According to HSE06, InScLa2O6 in P2_1/c has a shortest distance from La to its first shell of neighbours of 2.376 Å and a longest distance from La to its first shell of neighbours of 2.969 Å.
At the HSE06 level, TiLa5Se4 in I4/m shows a density of states within about 0.2 eV of the Fermi level of 0.450 states/eV per atom, a spin polarisation near the Fermi level of -13.17 % and a largest spin moment on one atom of 2.537 μB.
At the PBEsol level, VTaTi2N2 in P4mm ((100) biaxial strain, ε∥ = -1.5%, ε⊥ = 0) shows a reflectance at 589 nm of 55.21 %, a refractive index at 589 nm of 2.808, an extinction coefficient at 589 nm of 3.252, a refractive index at 193 nm of 1.625 and an extinction coefficient at 193 nm of 2.371.
According to r²SCAN, Al5Ru in P-3m1 has an elastic constant C33 of 208.3 GPa, an elastic constant C44 of 54.71 GPa, a Poisson's ratio (Hill average) of 0.258, a longitudinal speed of sound in a polycrystal of 6.866 km/s, a transverse speed of sound in a polycrystal of 3.923 km/s and an elastic Debye temperature of 522.3 K.
At the PET-OMAD-S+D3(BJ) (machine-learned potential) level, Nb2O5 in P-1 (under 12 GPa) shows a volume of 10 Å³ per atom. Experimentally, Nb2O5 (C2/c) at ambient pressure has a volume of 11.91 Å³/atom (diffraction).
At the HSE06+D3 level, orthorhombic SiS2 in Ibam (uniaxial ε_[001] = +2%, ε⊥ = 0) shows a calculated smallest direct gap of 4.526 eV, an energy relative to the unstrained cell of 4.163 meV/atom and a uniaxial stress, positive in tension of 2.611 GPa.
At the evGW0@r2SCAN level, Ga2BPAs2 in Imm2 ((001) plane strained biaxially by +1%) shows a calculated smallest direct gap of 1.386 eV.
According to PBEsol, Cu2Sb-type AlMnGe (uniaxial ε_[100] = +1%, ε⊥ = 0) has a net moment of 0.6 μB per atom. Experiment gives unstrained AlMnGe (Cu2Sb type, P4/nmm) a saturation moment per atom of 0.567 μB.